{"formula": "rocksalt scandium monoantimonide", "sg": "Fm-3m", "case": "(001)-oriented surface, 5.9 Å thick", "xc": "DFT-PBE", "computed band-gap energy [eV]": 0.00}
{"formula": "cubic potassium silicofluoride", "sg": "Fm-3m", "case": "(110)-oriented surface, 5.7 Å thick", "xc": "DFT-PBEsol", "computed band-gap energy [eV]": 6.92, "measured": "bulk K2SiF6 (Fm-3m): optical gap 9.6 eV (powder, 7.3 K, exciton peak in synchrotron VUV luminescence excitation spectrum)"}
{"formula": "h-MgO", "sg": "P63/mmc", "case": "(11-20) surface, 7.0 Å film", "xc": "HSE06@PBE", "computed band-gap energy [eV]": 4.53, "measured": "bulk MgO (Fm-3m): band gap 7.8 eV"}
{"formula": "PbSnGe2", "sg": "P3m1", "xc": "PBE+D3(BJ)", "computed band-gap energy [eV]": 0.00}
{"formula": "Bi4S3Te3", "sg": "C2/m", "case": "2D sheet, 1L nanosheet", "xc": "PBE+D3(BJ)", "computed band-gap energy [eV]": 0.47, "measured": "bulk Bi2Te1.5S1.5 (alloy, R-3m): band gap 0.2 eV (ARPES at 10-80 K)"}
{"formula": "MoSeTe", "sg": "Cm", "case": "sheet, 2 layers", "xc": "HSE06@PBE", "computed band-gap energy [eV]": 1.28}
{"formula": "CaHF", "sg": "F-43m", "case": "(110) surface, 5.8 Å film", "xc": "HSE06@PBE", "computed band-gap energy [eV]": 4.69}
{"formula": "TiO2-II", "sg": "Pbcn", "case": "(001) surface, 7.4 Å film", "xc": "DFT-PBE", "computed band-gap energy [eV]": 2.12, "measured": "TiO2 (Pbcn): band gap 3.18 eV (powder, nanostructure, valence-loss EELS and UV-VIS diffuse reflectance)"}
{"formula": "MoWO6", "sg": "Pmn2_1", "case": "2D sheet, 1L nanosheet", "xc": "HSE06@PBE", "computed band-gap energy [eV]": 2.86}
{"formula": "Al5P3As2", "sg": "Imm2", "case": "(100)-oriented surface, 7.9 Å thick", "xc": "DFT-PBE", "computed band-gap energy [eV]": 1.31}
{"formula": "ZnCd3TeSe3", "sg": "R3m", "xc": "HSE06@PBE", "computed band-gap energy [eV]": 1.26}
{"formula": "gallium(III) antimonide", "case": "(110)-oriented surface, 17.3 Å thick", "xc": "DFT (LDA)", "computed band-gap energy [eV]": 0.43, "measured": "bulk GaSb (F-43m): band gap 0.67 eV (298 K)"}
{"formula": "Zn2SSe", "sg": "P-4m2", "xc": "PBE+D3(BJ)", "computed band-gap energy [eV]": 1.56}
{"formula": "InAg", "sg": "P3m1", "case": "(11-20)-oriented surface, 4.9 Å thick", "xc": "optB88-vdW", "computed band-gap energy [eV]": 0.00}
{"formula": "elemental silicon", "case": "(001)-oriented surface, 13.7 Å thick hydrogen-passivated film", "xc": "HSE06@PBE", "computed band-gap energy [eV]": 1.65, "measured": "bulk Si (Fd-3m): band gap 1.11 eV (300 K)"}
{"formula": "SnHfO4", "sg": "P2_1/m", "case": "(010)-oriented surface, 5.2 Å thick", "xc": "DFT-PBEsol", "computed band-gap energy [eV]": 1.85}
{"formula": "copper", "case": "(111)-oriented slab, thickness ≈ 8 Å, Fe substituted for the outermost Cu", "xc": "DFT-PBE", "computed band-gap energy [eV]": 0.00}
{"formula": "In2GaSb2As", "sg": "Imm2", "case": "(100) surface, 8.8 Å film", "xc": "HSEsol", "computed band-gap energy [eV]": 1.32}
{"formula": "W2Se3S", "sg": "Cm", "case": "2D sheet, 1L nanosheet", "xc": "DFT (LDA)", "computed band-gap energy [eV]": 1.73}
{"formula": "wurtzite InSb", "sg": "P63mc", "case": "(11-20) surface, 6.9 Å film", "xc": "DFT (r2SCAN)", "computed band-gap energy [eV]": 0.94, "measured": "bulk InSb (cubic, F-43m): band gap 0.18 eV (300 K)"}
{"formula": "alpha-quartz silicon dioxide", "case": "(0001)-oriented surface, 5.5 Å thick", "xc": "PBE+D3(BJ)", "computed band-gap energy [eV]": 3.61, "measured": "bulk SiO2 (quartz, P3121): band gap 9.0 eV (approximate)"}
{"formula": "PbSbAsO6", "sg": "P312", "xc": "LAK", "computed band-gap energy [eV]": 2.95}
{"formula": "zinc-blende InP", "sg": "F-43m", "case": "(110) surface, 4.2 Å film", "xc": "HSE06@PBE", "computed band-gap energy [eV]": 2.38, "measured": "bulk InP (F-43m): band gap 1.29 eV (298 K)"}
{"formula": "ZrHf2C3", "sg": "P-3m1", "case": "(10-10)-oriented surface, 11.3 Å thick", "xc": "r²SCAN+SOC", "computed band-gap energy [eV]": 0.00}